DFT results

Within G₀W₀@HSE06, MgGe₂VO₆ (space group R3̄, No. 148) (start: HSE06) is found to have an Eg (G0W0/HSE06) of 3.25 eV, a minimum spin-conserving direct band gap (HSE06+G0W0) of 3.25 eV, an energy separation between spin-up and spin-down conduction band minima from one-shot GW on HSE06 of 0.00 eV and a VBM spin splitting (G0W0, HSE06 starting point) of 0.00 eV. CuCd4O5 (space group I4/m) (start: HSE06) was studied in G₀W₀@HSE06, where its Eg (G0W0/HSE06) equals 1.28 eV, its minimum spin-conserving direct band gap (HSE06+G0W0) equals 1.33 eV, its energy separation between spin-up and spin-down conduction band minima from one-shot GW on HSE06 equals 0.00 eV and its VBM spin splitting (G0W0, HSE06 starting point) equals 0.00 eV. Within G₀W₀@HSE06, ilmenite-type MnNiO₃ (start: HSE06) is found to have an Eg (G0W0/HSE06) of 3.47 eV, a minimum spin-conserving direct band gap (HSE06+G0W0) of 3.55 eV, an energy separation between spin-up and spin-down conduction band minima from one-shot GW on HSE06 of 0.26 eV and a VBM spin splitting (G0W0, HSE06 starting point) of 0.09 eV. In the lab, MnNiO3 (rhombohedral, R-3) shows a band gap of 2.2 eV (nanostructure, UV-visible absorption). Within G₀W₀@HSE06, Fe₆GeO₈ (space group R3̄, No. 148) (start: HSE06) is found to have an Eg (G0W0/HSE06) of 2.80 eV, a minimum spin-conserving direct band gap (HSE06+G0W0) of 2.88 eV, an energy separation between spin-up and spin-down conduction band minima from one-shot GW on HSE06 of 0.09 eV and a VBM spin splitting (G0W0, HSE06 starting point) of 0.00 eV. Within G₀W₀@HSE06, VGaFe₂O₆ (space group R3, No. 146) (start: HSE06) is found to have an Eg (G0W0/HSE06) of 2.23 eV, a minimum spin-conserving direct band gap (HSE06+G0W0) of 2.30 eV, an energy separation between spin-up and spin-down conduction band minima from one-shot GW on HSE06 of 1.78 eV and a VBM spin splitting (G0W0, HSE06 starting point) of 1.77 eV. YNiO3 (space group P21/c) (start: HSE06) was studied in G₀W₀@HSE06, where its Eg (G0W0/HSE06) equals 1.52 eV, its minimum spin-conserving direct band gap (HSE06+G0W0) equals 1.81 eV, its energy separation between spin-up and spin-down conduction band minima from one-shot GW on HSE06 equals 0.88 eV and its VBM spin splitting (G0W0, HSE06 starting point) equals 0.65 eV. Within G₀W₀@HSE06, CoCu₂O₂ (space group Cccm, No. 66) (start: HSE06) is found to have an Eg (G0W0/HSE06) of 3.03 eV, a minimum spin-conserving direct band gap (HSE06+G0W0) of 3.03 eV, an energy separation between spin-up and spin-down conduction band minima from one-shot GW on HSE06 of 0.00 eV and a VBM spin splitting (G0W0, HSE06 starting point) of 0.00 eV. Within G₀W₀@HSE06, Ni₃HgO₄ (space group P3̄m1, No. 164) (start: HSE06) is found to have an Eg (G0W0/HSE06) of 1.56 eV, a minimum spin-conserving direct band gap (HSE06+G0W0) of 1.62 eV, an energy separation between spin-up and spin-down conduction band minima from one-shot GW on HSE06 of 0.00 eV and a VBM spin splitting (G0W0, HSE06 starting point) of 0.00 eV. Within G₀W₀@HSE06, V₂AlFeNi₂O₈ (space group C2/m, No. 12) (start: HSE06) is found to have an Eg (G0W0/HSE06) of 2.65 eV, a minimum spin-conserving direct band gap (HSE06+G0W0) of 2.72 eV, an energy separation between spin-up and spin-down conduction band minima from one-shot GW on HSE06 of 1.73 eV and a VBM spin splitting (G0W0, HSE06 starting point) of 1.13 eV. Sn₃Ni₂O₈ (space group R3̄m, No. 166) (start: HSE06) was studied in G₀W₀@HSE06, where its Eg (G0W0/HSE06) equals 4.91 eV, its minimum spin-conserving direct band gap (HSE06+G0W0) equals 4.94 eV, its energy separation between spin-up and spin-down conduction band minima from one-shot GW on HSE06 equals 0.00 eV and its VBM spin splitting (G0W0, HSE06 starting point) equals 0.03 eV. Within G₀W₀@HSE06, NiCdO₂ (space group R3̄m, No. 166) (start: HSE06) is found to have an Eg (G0W0/HSE06) of 2.22 eV, a minimum spin-conserving direct band gap (HSE06+G0W0) of 2.33 eV, an energy separation between spin-up and spin-down conduction band minima from one-shot GW on HSE06 of 0.00 eV and a VBM spin splitting (G0W0, HSE06 starting point) of 0.00 eV. Within G₀W₀@HSE06, brunogeierite (iron(II) orthogermanate) (start: HSE06) is found to have an Eg (G0W0/HSE06) of 2.54 eV, a minimum spin-conserving direct band gap (HSE06+G0W0) of 2.57 eV, an energy separation between spin-up and spin-down conduction band minima from one-shot GW on HSE06 of 0.00 eV and a VBM spin splitting (G0W0, HSE06 starting point) of 0.00 eV. As measured, Fe2GeO4 (Fd-3m) has an optical gap of 2.3 eV (spinel, single crystal, approximate, optical absorption edge). Within G₀W₀@HSE06, Li5Nb2O8 (space group P1) (start: HSE06) is found to have an Eg (G0W0/HSE06) of 3.38 eV, a minimum spin-conserving direct band gap (HSE06+G0W0) of 3.46 eV, an energy separation between spin-up and spin-down conduction band minima from one-shot GW on HSE06 of 3.67 eV and a VBM spin splitting (G0W0, HSE06 starting point) of 0.08 eV. Within G₀W₀@HSE06, MoKO₂ (space group R3̄m, No. 166) (start: HSE06) is found to have an Eg (G0W0/HSE06) of 3.66 eV, a minimum spin-conserving direct band gap (HSE06+G0W0) of 3.70 eV, an energy separation between spin-up and spin-down conduction band minima from one-shot GW on HSE06 of 0.00 eV and a VBM spin splitting (G0W0, HSE06 starting point) of 0.00 eV. Within G₀W₀@HSE06, SrGe2VO6 (space group C2/c) (start: HSE06) is found to have an Eg (G0W0/HSE06) of 2.59 eV, a minimum spin-conserving direct band gap (HSE06+G0W0) of 2.61 eV, an energy separation between spin-up and spin-down conduction band minima from one-shot GW on HSE06 of 0.00 eV and a VBM spin splitting (G0W0, HSE06 starting point) of 0.00 eV. CdCuO₂ (space group P2₁/c, No. 14) (start: HSE06) was studied in G₀W₀@HSE06, where its Eg (G0W0/HSE06) equals 2.01 eV, its minimum spin-conserving direct band gap (HSE06+G0W0) equals 2.02 eV, its energy separation between spin-up and spin-down conduction band minima from one-shot GW on HSE06 equals 0.00 eV and its VBM spin splitting (G0W0, HSE06 starting point) equals 0.46 eV. Within G₀W₀@HSE06, monoclinic perovskite bismuth manganese trioxide (space group C2/c, No. 15) (start: HSE06) is found to have an Eg (G0W0/HSE06) of 1.00 eV, a minimum spin-conserving direct band gap (HSE06+G0W0) of 1.01 eV, an energy separation between spin-up and spin-down conduction band minima from one-shot GW on HSE06 of 1.16 eV and a VBM spin splitting (G0W0, HSE06 starting point) of 1.81 eV. In experiments on BiMnO3 (C2/c), the band gap is 0.9 eV (monoclinic distorted perovskite, powder, soft X-ray emission and absorption). MoInO₃ (space group R32, No. 155) (start: HSE06) was studied in G₀W₀@HSE06, where its Eg (G0W0/HSE06) equals 2.31 eV, its minimum spin-conserving direct band gap (HSE06+G0W0) equals 2.41 eV, its energy separation between spin-up and spin-down conduction band minima from one-shot GW on HSE06 equals 0.00 eV and its VBM spin splitting (G0W0, HSE06 starting point) equals 0.00 eV. MgFeHfVO6 (space group R3) (start: HSE06) was studied in G₀W₀@HSE06, where its Eg (G0W0/HSE06) equals 2.80 eV, its minimum spin-conserving direct band gap (HSE06+G0W0) equals 2.91 eV, its energy separation between spin-up and spin-down conduction band minima from one-shot GW on HSE06 equals 1.81 eV and its VBM spin splitting (G0W0, HSE06 starting point) equals 1.74 eV. Within G₀W₀@HSE06, molybdenum ferrite (Fe₂MoO₄) (space group C2/m, No. 12) (start: HSE06) is found to have an Eg (G0W0/HSE06) of 1.70 eV, a minimum spin-conserving direct band gap (HSE06+G0W0) of 1.98 eV, an energy separation between spin-up and spin-down conduction band minima from one-shot GW on HSE06 of 1.09 eV and a VBM spin splitting (G0W0, HSE06 starting point) of 0.29 eV. Within G₀W₀@HSE06, NiSbO3 (space group R-3) (start: HSE06) is found to have an Eg (G0W0/HSE06) of 1.68 eV, a minimum spin-conserving direct band gap (HSE06+G0W0) of 1.80 eV, an energy separation between spin-up and spin-down conduction band minima from one-shot GW on HSE06 of 0.00 eV and a VBM spin splitting (G0W0, HSE06 starting point) of 0.00 eV. NiAs-type manganese monoxide (start: HSE06) was studied in G₀W₀@HSE06, where its Eg (G0W0/HSE06) equals 3.63 eV, its minimum spin-conserving direct band gap (HSE06+G0W0) equals 4.13 eV, its energy separation between spin-up and spin-down conduction band minima from one-shot GW on HSE06 equals 0.00 eV and its VBM spin splitting (G0W0, HSE06 starting point) equals 0.00 eV. When MnO (manganosite, Fm-3m) is measured, the band gap is 3.6 eV. Ti₅LiK₂O₁₂ (space group P1, No. 1) (start: HSE06) was studied in G₀W₀@HSE06, where its Eg (G0W0/HSE06) equals 2.99 eV, its minimum spin-conserving direct band gap (HSE06+G0W0) equals 3.01 eV, its energy separation between spin-up and spin-down conduction band minima from one-shot GW on HSE06 equals 2.39 eV and its VBM spin splitting (G0W0, HSE06 starting point) equals 0.04 eV. Within G₀W₀@HSE06, vanadium ferrite (Fe₂VO₄) (space group Imma, No. 74) (start: HSE06) is found to have an Eg (G0W0/HSE06) of 1.43 eV, a minimum spin-conserving direct band gap (HSE06+G0W0) of 2.52 eV, an energy separation between spin-up and spin-down conduction band minima from one-shot GW on HSE06 of 0.98 eV and a VBM spin splitting (G0W0, HSE06 starting point) of 1.09 eV. Within G₀W₀@HSE06, SnMnZn₂Cu₂O₆ (space group Pm, No. 6) (start: HSE06) is found to have an Eg (G0W0/HSE06) of 2.37 eV, a minimum spin-conserving direct band gap (HSE06+G0W0) of 2.47 eV, an energy separation between spin-up and spin-down conduction band minima from one-shot GW on HSE06 of 0.00 eV and a VBM spin splitting (G0W0, HSE06 starting point) of 0.00 eV. Rb2Fe2O3 (space group Cm) (start: HSE06) was studied in G₀W₀@HSE06, where its Eg (G0W0/HSE06) equals 3.45 eV, its minimum spin-conserving direct band gap (HSE06+G0W0) equals 3.64 eV, its energy separation between spin-up and spin-down conduction band minima from one-shot GW on HSE06 equals 0.00 eV and its VBM spin splitting (G0W0, HSE06 starting point) equals 0.05 eV. Within G₀W₀@HSE06, CuFeB₂O₆ (space group R3̄, No. 148) (start: HSE06) is found to have an Eg (G0W0/HSE06) of 2.57 eV, a minimum spin-conserving direct band gap (HSE06+G0W0) of 2.72 eV, an energy separation between spin-up and spin-down conduction band minima from one-shot GW on HSE06 of 1.74 eV and a VBM spin splitting (G0W0, HSE06 starting point) of 0.28 eV.